Computed values

At the PBEsol level, SnZn5S6 in P3m1 (remark: doubtful: the gap is so narrow that the bands may be inverted) shows a hole mass (harmonic mean over directions) of 0.542 m_e. According to WC, Hg2Zn5S6Se in R3m, rhombohedral ((0001) in-plane biaxial strain of -2.25%) has an energy relative to the unstrained cell of 7.807 meV/atom and a mean in-plane stress, positive in tension of -2.679 GPa. According to non-SCC DFTB (tight binding), SiO2 in C2 (+2% biaxial strain in the (001) plane) has a volume of 16.6 Å³ per atom. In experiments on unstrained SiO2 (P3121), the volume is 12.56 Å³/atom (diffraction). According to AM05, NbN in Fm-3m (remark: doubtful) has a density of states within about 0.2 eV of the Fermi level of 0.432 states/eV per atom. According to rVV10, NbSTe in R3m, rhombohedral has a density of states within about 0.2 eV of the Fermi level of 1.071 states/eV per atom and a mean Fermi velocity of 1.883 10⁵ m/s. According to rev-vdW-DF2, alpha-PbO in P4/nmm has a volume of 20.5 Å³ per atom. Experiment gives it a volume of 19.64 Å³/atom (diffraction). According to MACE-MPA-0 (machine-learned potential), Cu2GeO2 in C2/c, monoclinic (remark: without LO-TO splitting) has a top optical phonon of 528 cm⁻¹. At the PET-MAD-S 1.6 (machine-learned potential) level, GeSi3 in R3m, rhombohedral shows a volume of 20.8 Å³ per atom. According to PBE+D3(BJ), WSSe in R3m has a density of 8.788 g/cm³, a mean distance to the nearest neighbour of 2.452 Å, a lattice constant a of 3.219 Å, a lattice constant c of 18.62 Å and a mean distance from the W site to its 6 nearest neighbours of 2.471 Å. According to PBE, Zr3Si3N8 in R-3m, rhombohedral (cell parameters taken from Ge3Si3N8) has a mean electron mass of 0.44 electron masses. According to LDA, tantalum phosphide (TaP) in P-6m2, hexagonal (remark: without LO-TO splitting) has a top optical phonon of 372 cm⁻¹. When TaP (I41md) is measured, the highest zone-centre phonon is 411 cm⁻¹ (single crystal, Raman at room temperature). According to PBE0@PBE, ZnAl2O4 spinel in Fd-3m, cubic has a computed band gap of 6.70 eV. At the PBEsol level, Al4Te2SeS in Cm, monoclinic shows a density of 4.131 g/cm³, a mean distance to the nearest neighbour of 2.521 Å, a lattice constant a of 11.03 Å, a lattice constant b of 6.212 Å, a lattice constant c of 7.772 Å and a β of the conventional cell of 134.3 °. According to r²SCAN, AlNO4 in P63mc, hexagonal (remark: doubtful) has a hole mass (harmonic mean over directions) of 1.758 m_e. According to r²SCAN, Zn2SSe in Pmn21, orthorhombic ((010) in-plane biaxial strain of +0.8%) has a lattice constant a of 3.932 Å, a lattice constant b of 6.722 Å, a lattice constant c of 6.454 Å, a density of 4.708 g/cm³, a mean distance to the nearest neighbour of 2.368 Å and a shortest distance from Zn to its first shell of neighbours of 2.335 Å. According to PBEsol, Al2B2SbP3 in Fmm2, orthorhombic has an energy of formation of -0.06 eV per atom. At the r2SCAN+rVV10 level, PbGeAs2 in R3m shows a density of states within about 0.2 eV of the Fermi level of 0.114 states/eV per atom. At the PBE+D3 level, the Ag-Cu-Al compound Ag2CuAl in P3m1, trigonal (-0.8% strain applied along the [11-20] axis) shows a computed band gap of 0.00 eV. At the r²SCAN level, tantalum niobium chromium nitride (TaNb4CrN6) in P3m1, trigonal (+1.6% strain applied along the [11-20] axis) shows a lattice constant a of 2.927 Å, a lattice constant c of 16.89 Å, a density of 9.038 g/cm³, a mean distance to the nearest neighbour of 2.183 Å, a shortest distance from Nb to its first shell of neighbours of 2.198 Å and a longest distance from Nb to its first shell of neighbours of 2.238 Å. According to PBE, hafnium molybdenum nitride (Hf4MoN5) in R-3m, rhombohedral (remark: doubtful: it includes the strain energy of another functional's geometry) has an energy of formation of -1.38 eV per atom. At the r²SCAN level, Cd3ZnS3Se in R3m, rhombohedral shows a volume of 24.7 Å³ per atom. At the SevenNet-0 (machine-learned potential) level, C in Fd-3m, cubic (ε = -1.5% along [110], all other strain components zero) shows an energy relative to the unstrained cell of 3.286 meV/atom and a uniaxial stress, positive in tension of -12.55 GPa. At the MACE-MPA-0 (machine-learned potential) level, cinnabar-phase CdTe ((0001) in-plane biaxial strain of +1.5%) shows an energy relative to the unstrained cell of 2.256 meV/atom and a mean in-plane stress, positive in tension of 0.736 GPa. According to LDA, MnFeB8 in P2/m (remark: doubtful) has a density of states within about 0.2 eV of the Fermi level of 0.214 states/eV per atom and a spin polarisation near the Fermi level of -5.54 %.